Computed values

r2SCAN+D3(BJ)+SOC gives neutral selenium on the tellurium site in Mo2Se3Te [P3m1] (under -1.5% of biaxial strain in the (0001) plane, 24-atom cell) a theoretical width of the largest electronic gap close to E_F of 0.782 eV and a theoretical E_LUMO − E_HOMO of 0.782 eV. Measurements on Mo2Se3Te (alloy, P63/mmc) find an optical gap of 1.42 eV (1 layer, photoluminescence peak).